Simulation summary

* AgPdLaCa (No. 6): DFT (r2SCAN) a-axis lattice constant 4.046 Å, b lattice parameter 4.468 Å, cell length c 6.113 Å, ρ 6.262 g/cm³, average nearest-neighbor distance ⟨dNN⟩ 3.001 Å, mean interatomic distance between silver and its 9 nearest neighbouring atoms 3.101 Å
* Ga2Sr3As4 (No. 12): DFT (r2SCAN) a-axis lattice constant 14.25 Å, b lattice parameter 4.249 Å, cell length c 10.22 Å, ρ 4.722 g/cm³, average nearest-neighbor distance ⟨dNN⟩ 2.650 Å, ∠(a, c) of the conventional cell 127.1 ° [experiment: Ga2Sr3As4 (C2/c): density 4.847 g/cm³ (single crystal, 200 K, calculated from X-ray cell)]
* Al5Cu3NiCo (No. 99): DFT (r2SCAN) a-axis lattice constant 2.910 Å, cell length c 14.60 Å
* orthorhombic dicobalt silicide, substitutional Fe on the Si site (FeSi), doped with 12.5% iron: DFT-PBEsol a-axis lattice constant 4.796 Å, b lattice parameter 3.687 Å, cell length c 6.985 Å, doped-site bond distance d_avg, averaged over the 10 nearest neighbours 2.396 Å, relative change in volume per atom 0.417 %
* ordered InAs0.5Sb0.5 (No. 1): DFT (r2SCAN) a-axis lattice constant 4.471 Å, b lattice parameter 7.757 Å, cell length c 7.772 Å
* scandium orthoaluminate perovskite (No. 62), substitutional Br on the O site (BrO) (site 1 of 2), 1 out of 24: hybrid DFT (HSE06) a-axis lattice constant 5.195 Å, b lattice parameter 7.601 Å, cell length c 4.952 Å, doped-site bond distance d_avg, averaged over the 4 nearest neighbours 2.432 Å, relative change in volume per atom 5.688 %
* Sn3Sr9O2 (No. 164): DFT (r2SCAN) a-axis lattice constant 7.386 Å, cell length c 9.057 Å
* Co6BaAs4 (No. 139): DFT-PBEsol a-axis lattice constant 3.772 Å, cell length c 23.51 Å, ρ 7.848 g/cm³, average nearest-neighbor distance ⟨dNN⟩ 2.378 Å, min. internuclear distance 2.278 Å
* ZrBa6S8 (No. 225), substitutional P on the S site (PS) (5-fold site), 1 out of 16: DFT (r2SCAN) a-axis lattice constant 12.60 Å, mean nearest-neighbor distance dNN of the dopant site 2.668 Å, relative change in volume per atom 0.526 %
* AlB2-type Zn2Sc: DFT (r2SCAN) a-axis lattice constant 4.307 Å, cell length c 3.193 Å
* AlIn2N3 (No. 164): DFT (r2SCAN) a-axis lattice constant 3.148 Å, cell length c 7.799 Å, ρ 7.409 g/cm³, average nearest-neighbor distance ⟨dNN⟩ 2.203 Å, min. internuclear distance 2.125 Å
* CaMn2SnO6 (R3): DFT (r2SCAN) a-axis lattice constant 5.270 Å, cell length c 14.32 Å
* Pd2Pt3Co5 (No. 123): DFT (r2SCAN) a-axis lattice constant 2.664 Å, cell length c 18.70 Å
* Ga2AgSc8 (No. 12): DFT-PBEsol a-axis lattice constant 16.45 Å, b lattice parameter 4.612 Å, cell length c 6.350 Å, ρ 4.311 g/cm³, average nearest-neighbor distance ⟨dNN⟩ 2.805 Å, ∠(a, c) of the conventional cell 103.9 °
* InNiGe (F-43m): DFT (r2SCAN) a-axis lattice constant 5.928 Å
* FeRh4Ni (Pm): DFT (r2SCAN) a-axis lattice constant 2.680 Å, b lattice parameter 4.255 Å, cell length c 7.071 Å, ρ 11.04 g/cm³, average nearest-neighbor distance ⟨dNN⟩ 2.611 Å, mean interatomic distance between iron and its 12 nearest neighbouring atoms 2.644 Å
* LiNbO3-type zinc metatitanate, substitutional vanadium on the Ti site, 1 out of 8: DFT (r2SCAN) a-axis lattice constant 5.077 Å, cell length c 13.72 Å, relative change in volume per atom -0.467 %
* PdCr3N (No. 221): DFT-PBEsol (remark: not the ground state; doubtful) a-axis lattice constant 3.786 Å [experiment: a = 3.889 Å (experimental column of Table 9.1)]
* Al4CrHf (No. 51): DFT (r2SCAN) a-axis lattice constant 7.604 Å, b lattice parameter 3.966 Å, cell length c 6.578 Å
* Cd2RuC6N6 (No. 162), substitutional As on the N site (AsN), 1 out of 18: hybrid DFT (HSE06) a-axis lattice constant 6.547 Å, cell length c 6.564 Å, mean nearest-neighbor distance dNN of the dopant site 1.716 Å, relative change in volume per atom 3.687 %
* SrAuAg (Pnma), Ba substituting for Sr, 1 in 8: DFT (r2SCAN) a-axis lattice constant 7.638 Å, b lattice parameter 4.763 Å, cell length c 8.322 Å, doped-site bond distance d_avg, averaged over the 16 nearest neighbours 3.589 Å, relative change in volume per atom 1.365 %
* SnInPd4Ca2 (No. 164): DFT (r2SCAN) a-axis lattice constant 4.581 Å, cell length c 9.077 Å, ρ 7.443 g/cm³, average nearest-neighbor distance ⟨dNN⟩ 2.791 Å, min. internuclear distance 2.735 Å
* AgH4WNS4 (No. 82): r2SCAN+D3(BJ) a-axis lattice constant 7.886 Å, cell length c 5.829 Å [experiment: a = 7.971, c = 5.839 Å (powder diffraction)]
* MoPt2-type Pt2W, substitutional Ir on the Pt site (IrPt), 1 out of 18: DFT (r2SCAN) a-axis lattice constant 2.770 Å, b lattice parameter 3.947 Å, cell length c 8.310 Å, doped-site bond distance d_avg, averaged over the 12 nearest neighbours 2.765 Å, relative change in volume per atom -0.167 %
* breyite (monocalcium silicate) (No. 2), substitutional Na on the Ca site (NaCa) (site 3 of 3), 1 out of 6: DFT (r2SCAN) a-axis lattice constant 6.599 Å, b lattice parameter 6.643 Å, cell length c 9.405 Å, doped-site bond distance d_avg, averaged over the 6 nearest neighbours 2.584 Å, relative change in volume per atom 0.617 %
* lacunar spinel AlMo4S8 (No. 216), substitutional In on the Mo site (InMo), 1 out of 8: DFT-PBEsol a-axis lattice constant 9.810 Å, doped-site bond distance d_avg, averaged over the 9 nearest neighbours 2.903 Å, relative change in volume per atom 4.415 %
* BiNiLaBaO6 (No. 8), substitutional Mo on the Bi site (MoBi), 1 out of 4: DFT (r2SCAN) (remark: doubtful) a-axis lattice constant 9.975 Å, b lattice parameter 5.778 Å, cell length c 5.806 Å, doped-site bond distance d_avg, averaged over the 6 nearest neighbours 1.932 Å, relative change in volume per atom -0.302 %
* Cd2Nb2Ta (No. 139): DFT (r2SCAN) a-axis lattice constant 3.384 Å, cell length c 16.80 Å, ρ 10.21 g/cm³, average nearest-neighbor distance ⟨dNN⟩ 2.860 Å, mean interatomic distance between tantalum and its 8 nearest neighbouring atoms 2.791 Å, mean interatomic distance between niobium and its 8 nearest neighbouring atoms 2.898 Å
* NiMgN (No. 131), substitutional Mn on the Mg site (MnMg), 1 out of 8: DFT-PBEsol a-axis lattice constant 3.459 Å, cell length c 5.760 Å, doped-site bond distance d_avg, averaged over the 4 nearest neighbours 1.965 Å, relative change in volume per atom -2.676 %
* Na2GeHfSe4 (No. 10): DFT (r2SCAN) a-axis lattice constant 6.952 Å, b lattice parameter 3.941 Å, cell length c 7.153 Å
* CrInS3, substitutional Sb on the S site (SbS) (next to 1 Cr and 2 In) in a sheet, 1 out of 12: DFT (r2SCAN) (remark: doubtful: the cells may differ in a second way, such as a distortion that only some of them made, so their differences needn't come from the stated change) a-axis lattice constant 3.670 Å, b lattice parameter 6.314 Å, height difference Δz between the highest and lowest atoms 6.646 Å, relative change in area per atom 0.337 %
* MoWS3Se (No. 2), substitutional Sb on the Mo site (SbMo), 1 out of 4: r2SCAN+D3(BJ) a-axis lattice constant 3.279 Å, b lattice parameter 5.692 Å, cell length c 12.86 Å, doped-site bond distance d_avg, averaged over the 6 nearest neighbours 2.564 Å, relative change in volume per atom 3.992 %